First-principles data

With MS-B86bl, we obtain for the neutral V_Ta defect in Ti3TaWC5 (R3m) (calculated in a cell of 40 atoms) a DOS within ~0.4 eV of E_F of 0.259 states/eV per atom.

Calculations on the (11-20) NaLi4NBr2 surface (R-3m) (9.5 Å slab) with hybrid DFT (HSE06) yield an ionization potential (IP) of 3.97 eV.

Calculations on Y5CN4 (R-3m) with DFT-PBEsol yield a DOS within ~0.4 eV of E_F of 0.261 states/eV per atom.

Calculations on the (100) SrAgTeF surface (P4/nmm) (4.3 Å slab) with hybrid DFT (HSE06) yield an ionization potential (IP) of 4.38 eV.

Calculations on the (110) Y2CuGa surface (P4/mmm) (9.7 Å slab) with DFT (r2SCAN) yield an average nearest-neighbour interatomic distance of 2.874 Å, a slab thickness d between the centres of the outermost atoms of 7.473 Å and a shortest interatomic distance of 2.778 Å.

With mBEEF, we obtain for the (001) YFeAl4 surface (Pmma) (6.7 Å slab) a DOS within ~0.2 eV of E_F of 0.745 states/eV per atom.

With DFT-PBEsol, we obtain for the Li_Ga defect (next to 5 Ga) in CePdGa6 (P4/mmm) (1/24 substitution) (remark: doubtful: the cells may be in different spin or electronic states, so their differences needn't come from the stated change) a total magnetization of the cell of 1.461 Bohr magnetons.

Calculations on AlIn3O6 (Cm) with PBEsol+D3 (remark: doubtful: it includes the strain energy of another functional's geometry) yield an enthalpy of formation of -1.92 eV per atom.

Calculations on the (100) surface of LaNb2Al4 (I4/mmm) (7.0 Å film) with hybrid DFT (HSE06) yield a calculated E_g of 0.00 eV.

Calculations on the neutral H_i defect in PdZn2F6 (P-31m) (calculated in a cell of 27 atoms) with WC (remark: doubtful: a missing or small moment may come from starting with too little spin, or none) yield a DOS within ~0.4 eV of E_F of 0.494 states/eV per atom.

Calculations on the neutral Te_i defect in RaMnTeO6 (P312) (relative to the pure elements, supercell of 27 atoms) with DFT-PBEsol yield a formation energy E_f of 4.30 eV.

With DFT-PBEsol, we obtain for CoCu2Al3 (P3m1) a volume per atom of 13.0 Å³ per atom.

Calculations on the (0001) surface of IrZn2Ge (P63/mmc) (4.1 Å film) with rev-vdW-DF2 (remark: doubtful) yield an E_vac − E_F of 3.85 eV.

With hybrid DFT (HSE06), we obtain for the (100) surface of Ga2BN3 (Imm2) (4.4 Å film) (remark: doubtful: it includes the strain energy of another functional's geometry) a specific surface energy of 1.71 J/m².

With DFT-PBEsol, we obtain for the (001) Co4Ni surface (Immm) (12.2 Å slab) an average nearest-neighbour interatomic distance of 2.389 Å, a slab thickness d between the centres of the outermost atoms of 10.79 Å and a shortest interatomic distance of 2.349 Å.

Calculations on Ba3ZnN2O (P4/mmm) with TASK yield a calculated direct gap E_g,dir of 1.314 eV.

Calculations on HfSbS4 (C2/m) with DFT (LDA) (remark: doubtful: it includes the strain energy of another functional's geometry) yield an enthalpy of formation of -0.95 eV per atom.

With DFT-PBEsol, we obtain for Pb substituting for Li in Li3NbO4 (I-43m) (1 in 12) a calculated widest DOS gap near the Fermi level E_F of 2.369 eV and a calculated HOMO-LUMO gap of 0.000 eV.

Calculations on the neutral V_W defect in WMnFe4 (F-43m) (calculated in a cell of 24 atoms) with DFT (r2SCAN) yield a mean outward displacement of first-shell atoms from the defect site of 0.018 Å and a max. displacement of host atoms of 0.045 Å.

Calculations on MnGaAl (Amm2) with DFT-PBEsol yield a DOS within ~0.4 eV of E_F of 0.566 states/eV per atom, an electron spin polarization in an energy window around E_F of 1.00 % and a max. atomic spin moment m_s of 1.370 Bohr magnetons.

With DFT (LDA), we obtain for Sn4Ge6S2Te5Se3 (Pm) a reflectance R at λ = 589 nm of 71.27 %, a refractive index at a wavelength of 589 nm of 4.260, an extinction coefficient at 589 nm of 5.625, a refractive index at a wavelength of 193 nm of 1.109 and an extinction coefficient at 193 nm of 2.062.

Calculations on the Te_S defect in SnS2 (stannic sulfide) (Fd-3m) (1/32 substitution) with HSE12s yield a calculated widest DOS gap near the Fermi level E_F of 1.713 eV and a calculated HOMO-LUMO gap of 1.713 eV. Measurements on undoped SnS2 (P-3m1) find a band gap of 2.28 eV (single crystal, XPS and inverse photoemission).

With hybrid DFT (HSE06), we obtain for a (001) slab of CdS (cadmium monosulfide) (P42/mnm) (10.4 Å slab) a conduction band minimum below the vacuum level of 3.94 eV. In experiments on CdS (P63mc), the electron affinity is 4.5 eV.

Calculations on the Co_Ga defect in spinel zinc gallium oxide (Fd-3m) (1/8 substitution) with hybrid DFT (HSE06) yield a calculated widest DOS gap near the Fermi level E_F of 4.381 eV and a calculated HOMO-LUMO gap of 4.381 eV.